Calculated properties

When C3H5As3O8 (Cmc21, orthorhombic) is calculated with SevenNet-l3i5+D3(BJ) (machine-learned potential) (remark: doubtful: the cell is unstable against strain in DFT), the G_VRH is 14.22 GPa, the Hill-averaged Young's modulus is 36.96 GPa and the Poisson's ratio (Hill) is 0.300. We ran SevenNet-0 (machine-learned potential) on Ga4Al2PSb5 (R3, rhombohedral) (-3% biaxial strain in the (10-10) plane) and found that its V/N is 27.8 Å3/atom. When Ni5Ag3 (Fmmm, orthorhombic) (-3.6% uniaxial strain along [100], other dimensions held) is calculated with PBEsol, the average DOS within approximately ±0.2 eV of the Fermi level is 1.353 states/eV per atom, the spin polarization near the Fermi level is -62.50 %, the largest local spin magnetic moment μ_spin is 0.459 μB, the strain-induced change in total energy is 16.76 meV atom⁻¹ and the σ_uniaxial (tensile > 0) is -12.48 GPa. We ran HSE06 on CaLa2MnO6 (R-3, rhombohedral) and found that its computed band gap Eg is 4.29 eV. When Chevrel-phase Mo3Te4 (+1.6% biaxial strain in the (11-20) plane, other dimensions held) is calculated with r2SCAN0, the strain-induced change in total energy is 3.464 meV atom⁻¹ and the average in-plane stress (tensile positive) is 1.295 GPa. We ran HSE06 on KAg2PCl6 (R3, rhombohedral) (+1% biaxial strain in the (0001) plane) (remark: doubtful) and found that its hole effective mass (harmonic mean over directions) is 2.100 mₑ. When Fe4Pt (I4/m) is calculated with WC, the net magnetization is 2.18 μ_B/atom. When MgCdZnPbS4 (I-4, tetragonal) is calculated with r2SCAN, the computed band gap Eg is 1.85 eV. When BaBiSeS (R3m, rhombohedral) is calculated with PBEsol, the average DOS within approximately ±0.2 eV of the Fermi level is 0.463 states/eV per atom and the mean carrier speed at the Fermi energy is 4.448 10⁵ m/s. When NbNi2Si2 (I4/mmm) is calculated with HSE06, the computed band gap Eg is 0.00 eV. We ran ωB97X on BaAg2SnSe3Te (P1, triclinic) (-3% biaxial strain in the (001) plane) and found that its strong optical absorption onset E_onset at 10 μm⁻¹ is 6.271 eV, its R(589 nm) is 13.73 %, its index of refraction n for 589 nm light is 2.177, its extinction coefficient κ (λ = 589 nm) is 0.000, its index of refraction n for 193 nm light is 3.039 and its extinction coefficient κ (λ = 193 nm) is 0.225. When NiPbTeO6 (P312, trigonal) is calculated with HSE06, the computed band gap Eg is 1.19 eV. We ran PBEsol on MnNiSi (P63/mmc) (at 6 GPa) and found that its volume change is -2.887 %. We ran GFN1-xTB (tight binding) on spinel zinc gallate (Fd-3m, cubic) (+1.5% biaxial strain in the (001) plane) and found that its V/N is 11.8 Å3/atom. We ran PBEsol on KNaTa2O6 (Amm2, orthorhombic) (+4.5% biaxial strain in the (001) plane, other dimensions held) and found that its computed minimum direct band gap is 2.309 eV. When MnAl6Pb2 (P-62m) is calculated with HSE06, the average DOS within approximately ±0.2 eV of the Fermi level is 0.315 states/eV per atom, the spin polarization near the Fermi level is -10.11 % and the largest local spin magnetic moment μ_spin is 2.975 μB. We ran PBEsol+D3(BJ) on AuAg2Sn4 (C2/m, monoclinic) (remark: doubtful: it includes the strain energy of another functional's geometry) and found that its formation energy per atom is -0.10 eV per atom. When ScSbIn2O6 (R3, rhombohedral) is calculated with r2SCAN, the hole effective mass (harmonic mean over directions) is 3.882 mₑ. When C12H8O4S4 (C2221, orthorhombic) is calculated with TASK, the computed band gap Eg is 2.03 eV. We ran WC on CaLaAg (I4mm, tetragonal) (remark: doubtful: it includes the strain energy of another functional's geometry) and found that its formation energy per atom is -0.14 eV per atom. When UPt2Sn (P63/mmc) is calculated with PBEsol+SOC (remark: doubtful), the average DOS within approximately ±0.2 eV of the Fermi level is 1.771 states/eV per atom, the largest local spin magnetic moment μ_spin is 0.626 μB and the highest atom-resolved orbital moment mL in absolute value is 0.575 μB. When Cs3SO4H (P-43m, cubic) is calculated with MGGAC, the hole effective mass (harmonic mean over directions) is 0.670 mₑ. We ran r2SCAN+D3(BJ) on TlOCl (Pmmn) and found that its lattice parameter a is 3.691 Å, its lattice parameter b is 4.212 Å, its cell length c is 8.113 Å, its crystallographic density Dx is 6.737 g/cm3 and its average nearest-neighbour interatomic distance is 2.347 Å. When Dy3Zn3Si2Ge (P-62m, hexagonal) is calculated with PBEsol, the average DOS within approximately ±0.2 eV of the Fermi level is 2.656 states/eV per atom, the spin polarization near the Fermi level is -82.25 % and the largest local spin magnetic moment μ_spin is 4.643 μB. We ran MEAM (force field) on manganese (P63/mmc, hexagonal) (at 10 GPa, started as P63/mmc) and found that its V/N is 11.7 Å3/atom. As measured, Mn (I-43m) at ambient pressure has a volume of 12.20 Å³/atom (diffraction). We ran HISS on RbCl2 (I4/mmm, tetragonal) (+3% biaxial strain in the (110) plane, other dimensions held) and found that its computed minimum direct band gap is 5.238 eV, its strain-induced change in total energy is 4.229 meV atom⁻¹ and its average in-plane stress (tensile positive) is 0.544 GPa. We ran HSE06 on Cd2CuHgTe4 (Pmm2, orthorhombic) and found that its computed band gap Eg is 0.00 eV. When Hf3SnO2 (C2/m, monoclinic) is calculated with HSEsol, the computed band gap Eg is 0.00 eV. When La2Sc4As2S (Cm) is calculated with PBEsol, the average DOS within approximately ±0.2 eV of the Fermi level is 0.970 states/eV per atom. When AgAlSiTe4 (I-4) (+0.8% uniaxial strain along [001]) is calculated with HSE06, the effective mass of electrons is 0.47 mₑ. When Hf2TaS5Te (P3m1) (+0.8% biaxial strain in the (0001) plane) is calculated with r2SCAN, the average DOS within approximately ±0.2 eV of the Fermi level is 0.354 states/eV per atom. We ran PBEsol on PbGe13Si2 (P3m1, trigonal) and found that its formation energy per atom is 0.07 eV per atom.